Computed values

crystal & symmetry & system & method & remark & result & observed \\
\hline
ordered Ga₀.₅Al₀.₅P & R3m, rhombohedral & neutral Al-on-P antisite (next to 1 Al and 3 Ga), 28-atom cell & DFT-r2SCAN & - & cell spin magnetic moment 1.999 μ_B; maximum local spin moment 0.185 μ_B & - \\
NaKHCl & I-4m2, tetragonal & - & DFT-r2SCAN & - & cell volume per atom 24 Å^3/atom & - \\
willemite-II Si₃N₄ & - & neutral missing Si atom, 28-atom cell & DFT (LDA) & - & cell spin magnetic moment 4 μ_B; maximum local spin moment 0.643 μ_B & - \\
ordered InP₀.₂₅Sb₀.₇₅ & Pmm2, orthorhombic & neutral missing In atom (next to 4 Sb), 32-atom cell, from the pure elements & LAK & doubtful: it includes the strain energy of another functional's geometry & formation enthalpy 2.1 eV & - \\
ordered PtNiGe₀.₅Si₁.₅ & Pm, monoclinic & neutral missing Si atom (next to 2 Ni, 4 Pt and 2 Si), 32-atom cell, from the pure elements & DFT-PBE & doubtful: it includes the strain energy of another functional's geometry & formation enthalpy 1.5 eV & - \\
InGaAlAs₃ & - & (100) slab, about 8 Å thick ({100} on the underlying tetragonal axes) & r²SCAN+D3(BJ) & - & calculated energy band gap 1.3 eV & - \\
ordered Sn₀.₅Ge₀.₅Se₀.₅Te₀.₅ & Pmc2₁, orthorhombic & two-dimensional structure, 4 layers & HSE06@PBE & doubtful & CBM depth below vacuum 3.5 eV & - \\
Ce₃HfO₈ & Pm-3m, cubic & - & DFT-PBEsol & - & static relative permittivity 35 & - \\
ordered Ge₀.₃Si₀.₇ & C2, monoclinic & neutral missing Si atom (site 3 of 4), 40-atom cell, Ge-rich & DFT-PBE & - & formation enthalpy 3.3 eV & - \\
NiGaS2BrCl & - & sheet & DFT (LDA) & - & magnetic moment 0.0 Bohr magnetons per atom & - \\
In₃P₂Sb & P2, monoclinic & neutral In-on-P antisite (site 3 of 3), 24-atom cell, from the pure elements & DFT-r2SCAN & - & formation enthalpy 1.7 eV & - \\
Mo & Im-3m, cubic & - & DFT-r2SCAN & - & mean density of states in a window of roughly ±0.2 eV centred on E_F 0.570 states/eV per atom; average band velocity magnitude at E_F 8.417 10⁵ m/s & - \\
ordered GeS₀.₅Te₀.₅ & Cm, monoclinic & - & HSE03 & - & calculated largest energy gap near the Fermi level 0.644 eV; calculated energy separation between the highest filled and lowest empty states 0.644 eV & - \\
ordered Sc₀.₆Al₀.₄N & Immm, orthorhombic & (001) surface, 22.8 Å film & DFT-PBEsol & - & calculated energy band gap 0.5 eV & - \\
rock-salt TiN & - & Hf at the Ti position, 1 in 16 & SevenNet-0 (machine-learned potential) & - & substitution energy E_sub 0.0 eV & - \\
Cs₂TiBrICl₄ & I4mm, tetragonal & (100) surface, 7.4 Å film & B3LYP & - & calculated lowest direct bandgap 3.045 eV & - \\
WMo₂C₃ & Cm, monoclinic & - & rev-vdW-DF2 & - & calculated energy band gap 0.0 eV & - \\
Zr₆CN₅ & C2/m, monoclinic & (100) surface, 9.8 Å film & DFT-PBE & - & surface energy σ 2.4 J m-2 & - \\
Si2SeS3 & Cm & - & RPBE+D3 & doubtful: it includes the strain energy of another functional's geometry & ΔH_mix relative to SiSe₂ (Ibam) and SiS₂ (Ibam) 4.056 meV per atom & - \\
LiGaS₂ & R3m, rhombohedral & (11-20) surface, 9.0 Å film & DFT-r2SCAN & - & CBM depth below vacuum 4.0 eV & - \\
ordered Hf₀.₂₅Zr₀.₇₅O₂ & Immm, orthorhombic & (010) surface, 6.9 Å film & DFT-r2SCAN & - & surface energy σ 0.9 J m-2 & - \\
wurtzite BP & - & (10-10) surface, 13.8 Å film & HSE06@PBE & - & calculated lowest direct bandgap 2.204 eV & BP (F-43m): smallest direct gap 4.25 eV (film, photo- and electroreflectance) \\
rutile VO2 & P42/mnm & (001) surface, 4.2 Å film & vdW-DF & - & mean density of states in a window of roughly ±0.2 eV centred on E_F 0.310 states/eV per atom; spin polarization around the Fermi energy 97.45 %; maximum local spin moment 0.885 μ_B & - \\
Cd2Al3GaSe8 & C2 & - & PET-OMat-S+D3(BJ) (machine-learned potential) & - & transverse elastic wave velocity in the polycrystal 2.094 km s⁻¹; Debye temperature from elastic constants 236.2 K & - \\
PdNi₇Ge₄Si₄ & Pm, monoclinic & In at the Ge position (site 2 of 4), 25% In & DFT-PBE & - & unit-cell parameter a 5.907 Å; lattice parameter b 3.369 Å; unit-cell edge length c 11.06 Å; ⟨d_NN⟩ (dopant site, 8-fold coordination) 2.669 Å; volumetric strain based on volume per atom 3.044 % & - \\
TaSn2S5Se & - & neutral Se vacancy in a sheet, 36-atom cell & DFT-PBEsol & - & work function φ 5.6 eV & - \\
AgTaS₃ & Cmcm, orthorhombic & neutral Cu interstitial defect, 30-atom cell, from the pure elements & DFT-r2SCAN & doubtful: it includes the strain energy of another functional's geometry & formation enthalpy 0.9 eV & - \\
CsGeBrI2 & Pmm2 & Se substituting for I (site 1 of 3), 25% Se & B3LYP & doubtful & cell spin magnetic moment 0.332 μ_B; maximum local spin moment 0.147 μ_B & - \\
α-cristobalite SiO₂ & - & neutral missing Si atom, 24-atom cell, Si-rich & DFT (LDA) & - & formation enthalpy 15.6 eV & - \\
FePTe₃ & - & neutral missing P atom in a sheet, 30-atom cell, from the pure elements & PET-OMat-S (machine-learned potential) & - & formation enthalpy -0.3 eV & - \\
Si₅C & I-4m2, tetragonal & (100) surface, 5.4 Å film, hydrogen-capped & DFT-PBEsol & - & excess energy per unit surface area vs. the bulk and free H₂ molecules -0.216 J m-2 & - \\
ordered CdS₀.₂Se₀.₈ & Imm2, orthorhombic & Br at the Se position (site 1 of 2), 25% Br & DFT-r2SCAN & - & unit-cell parameter a 4.380 Å; lattice parameter b 21.89 Å; unit-cell edge length c 6.208 Å; ⟨d_NN⟩ (dopant site, 4-fold coordination) 2.897 Å; volumetric strain based on volume per atom 5.846 % & - \\